DFT results

## monoclinic Li2Mn2(PO4)3 (space group P2_1/c, #14)
r²SCAN+U results
remark: the magnetic order is undecided
maximum local magnetic moment: 3.36 μ_B
magnetisation μ0M: 0.00 T
FM stabilisation energy against the most favourable competing order: 0.0 meV per magnetic atom

## cubic Li2CuSi (space group F-43m, #216)
PBE results
ΔHf: -0.3 eV/atom

## cubic LiIrPbH6 (space group F-43m, #216)
HSE06 results
computed smallest direct gap: 2.80 eV

## tetragonal Lu2TlPb2 (space group I4/mmm, #139), without spin polarization
r2SCAN results
ΔHf: -0.2 eV/atom

## monoclinic Li2FeCrO4 (space group P2/m, #10)
r²SCAN+U results
maximum local magnetic moment: 3.97 μ_B
magnetisation μ0M: 0.00 T
FM stabilisation energy against the most favourable competing order: -46.2 meV per magnetic atom

## 2H-AgGaO2 (space group P6_3/mmc, #194)
HSE06 results
computed bandgap energy: 2.1 eV
lab value: AgGaO2 (β, cristobalite type): band gap 2.18 eV

## Mg2Ni3O8 (space group R3m), no spin
r²SCAN+U results
density ρ: 4.41 g/cm³

## MoO3-II
r2SCAN results
total magnetic moment per atom: 0.0 Bohr magnetons per atom

## Ca6MgHg2 (space group Immm)
r2SCAN results
density ρ: 3.61 g/cm³
cohesive energy (E_coh): 1.98 eV/atom

## rhombohedral Gd2Co6Ni11 (space group R-3m, #166)
PBE results
ΔHf: -0.1 eV/atom

## rhombohedral He2NiO2 (space group R-3m, #166)
r²SCAN+rVV10 results
bulk modulus B: 28 GPa

## triclinic Li5Ni2F12 (space group P1, #1)
r²SCAN+U results
remark: the magnetic order is undecided
total magnetic moment per atom: 0.1 Bohr magnetons per atom

## SrCO3 (space group R32)
PET-MAD, harmonic (on a structure that the potential relaxed and DFT didn't) results
lowest Γ-point optical phonon frequency from a machine-learned potential (negative if imaginary): 23 1/cm
MLIP highest zone-center phonon frequency without the non-analytical correction: 1389 1/cm
minimum phonon frequency over cell-doubling q-points with a machine-learned interatomic potential (negative values denote imaginary frequencies): -66 1/cm
wavenumber of the largest imaginary mode from a machine-learned force field (written as negative, 0 if absent): -66 1/cm
MLIP maximum phonon frequency: 1495 1/cm
lab value: SrCO3 (Pnma): highest zone-centre phonon 1546 cm⁻¹ (298 K, Raman spectroscopy)

## rhombohedral AgScS2 (space group R-3m, #166)
r2SCAN results
V/N: 19 Å³ per atom

## orthorhombic Cs2ZrTe3 (space group Cmcm, #63)
HSEsol results
computed bandgap energy: 1.3 eV

## triclinic Li5V3Te7O30 (space group P1, #1)
r²SCAN+U results
remark: the magnetic order is undecided
total magnetic moment per atom: 0.0 Bohr magnetons per atom